{"compound": "ZnY3N", "space_group": "Pmmm", "method": "optPBE-vdW", "N(E) within ~0.2 eV of EF [states/eV per atom]": 0.739}
{"compound": "trigonal ordered GaP₀.₅As₀.₂₅Sb₀.₂₅", "space_group": "P3m1, no. 156", "system": "[1-100] axis strained uniaxially by +2%", "method": "r2SCAN meta-GGA", "remark": "doubtful: the k-mesh, or the interpolation on it, may be too coarse", "shortest P nearest-neighbour distance [Å]": 2.358}
{"compound": "tetragonal MgCu₂PbTe₄", "space_group": "I-42m, no. 121", "method": "r2SCAN+rVV10", "N(E) within ~0.2 eV of EF [states/eV per atom]": 0.183}
{"compound": "hexagonal tungsten diarsenide", "space_group": "P6₃/mmc, no. 194", "method": "DFT (PBEsol)", "Hill shear modulus [GPa]": 51.76, "Young's modulus E in the Hill approximation [GPa]": 135.5, "elastic stiffness constant C11 [GPa]": 153.2, "elastic stiffness constant C12 [GPa]": 76.32, "elastic stiffness constant C13 [GPa]": 90.38, "elastic stiffness constant C33 [GPa]": 297.6}
{"compound": "orthorhombic Ca₆PtAg", "space_group": "Amm2, no. 38", "method": "r2SCAN+SOC", "volume per atom [Å^3/atom]": 32.4}
{"compound": "orthorhombic GaAl₂N₃", "space_group": "Immm, no. 71", "system": "ε_biax = +0.75% in the (010) plane", "method": "GW (G0W0 from r2SCAN)", "calculated electronic band gap [eV]": 4.32, "measured": "GaAl2N3 (alloy, P63mc): band gap = 4.87 eV (film, optical transmittance and reflectance)"}
{"compound": "tetragonal MgMnO₂", "space_group": "P4/mmm, no. 123", "method": "r2SCAN+rVV10", "remark": "not the ground state", "formation energy per atom [eV atom⁻¹]": -2.42}
{"compound": "rhombohedral AlBAsSb", "space_group": "R3m, no. 160", "method": "DFT (PBEsol)", "remark": "doubtful: the cell's symmetry or starting geometry may have kept it from a lower structure", "N(E) within ~0.2 eV of EF [states/eV per atom]": 0.270, "average Fermi velocity [10⁵ m/s]": 4.751}
{"compound": "cubic V₆IrGa", "space_group": "Pm-3, no. 200", "method": "DFT (PBEsol)", "lowest Γ-point phonon frequency excluding acoustic modes (imaginary reported as negative) [cm^-1]": 137.5, "λe-ph": 0.695, "electron mean free path (EMFP) at room temperature [nm]": 2.081}
{"compound": "GaIn2B2N5", "space_group": "Cm", "method": "DFT (PBEsol)", "Hill shear modulus [GPa]": 89.23, "Young's modulus E in the Hill approximation [GPa]": 234.2, "highest Γ-point phonon frequency of the simulation cell [cm^-1]": 934.3, "isotropic Poisson ratio (VRH)": 0.313, "longitudinal sound velocity vl (polycrystalline) [km s⁻¹]": 7.146, "transverse elastic wave velocity in the polycrystal [km s⁻¹]": 3.731}
{"compound": "VIr3Al2", "space_group": "P4/mmm", "method": "r2SCAN+D3(BJ)-ATM", "N(E) within ~0.4 eV of EF [states/eV per atom]": 0.415}
{"compound": "hexagonal copper aluminum sulfide", "space_group": "P6₃/mmc, no. 194", "system": "[11-20] axis strained uniaxially by +1.2%", "method": "r2SCAN+D3(BJ)-ATM", "remark": "without LO-TO splitting", "maximum zone-center phonon frequency (no LO-TO splitting) [cm^-1]": 506, "measured": "unstrained CuAlS2 (I-42d): highest zone-centre phonon = 446 cm⁻¹ (single crystal, 300 K, Raman scattering)"}
{"compound": "2H-tin(IV) sulfide", "system": "ε_biax = -1.6% in the (10-10) plane", "method": "DFT-LDA", "volume per atom [Å^3/atom]": 21.2}
{"compound": "tetragonal Co₂PdPt₅", "space_group": "I4/mmm, no. 139", "method": "optB86b-vdW", "magnetization M [μ_B/atom]": 0.72}
{"compound": "GaAl4P2As3", "space_group": "R3m", "method": "DFT-LDA", "calculated electronic band gap [eV]": 1.16}
{"compound": "tetragonal AlGaSe₅", "space_group": "I-4, no. 82", "method": "DFT (PBEsol)", "volume per atom [Å^3/atom]": 23.8}
{"compound": "triclinic RbVOBr₃Cl", "space_group": "P1, no. 1", "method": "rVV10", "volume per atom [Å^3/atom]": 26.6}
{"compound": "rhombohedral zinc metasilicate", "space_group": "R3c, no. 161", "method": "DFT-LDA", "mean high-frequency relative permittivity": 3.990, "directionally averaged long-wavelength refractive index": 1.997, "linear birefringence (e-ray index minus o-ray index)": -0.025, "measured": "ZnSiO3 (amorphous): refractive index = 1.65 (at 589 nm)"}
{"compound": "orthorhombic NbZr₃", "space_group": "Pmm2, no. 25", "method": "rVV10", "remark": "doubtful: it includes the strain energy of another functional's geometry", "formation energy per atom [eV atom⁻¹]": 0.11}
{"compound": "trigonal CdZn₅Se₆", "space_group": "P3m1, no. 156", "method": "DFT (PBEsol)", "lowest Γ-point phonon frequency excluding acoustic modes (imaginary reported as negative) [cm^-1]": 27.64, "mean phonon thermal conductivity κph at a temperature of 300 K [W/(m·K)]": 6.948, "basal-plane (⊥ c) lattice thermal conductivity at room temperature [W/(m·K)]": 7.827, "isotropic average of the lattice thermal conductivity tensor at room temperature in the absence of isotopic disorder [W/(m·K)]": 7.182, "measured": "CdZn5Se6 (alloy, F-43m): thermal conductivity = 3.946 W/(m K) (295 K, photopyroelectric diffusivity and effusivity)"}
{"compound": "cubic Zr₃TaC", "space_group": "Pm-3m, no. 221", "method": "HISS", "volume per atom [Å^3/atom]": 18.8}
{"compound": "tetragonal Ta₂CrIr", "space_group": "P4/mmm, no. 123", "system": "(001) biaxial strain, ε∥ = -3.6%, ε⊥ = 0", "method": "HSE06 hybrid DFT", "calculated electronic band gap [eV]": 0.00}
{"compound": "CdSnS2", "space_group": "P63mc", "method": "rVV10", "CBM effective mass [m0]": 0.33}
{"compound": "rhombohedral YHfN₂", "space_group": "R-3m, no. 166", "method": "DFT (PBEsol)", "volume per atom [Å^3/atom]": 12.6}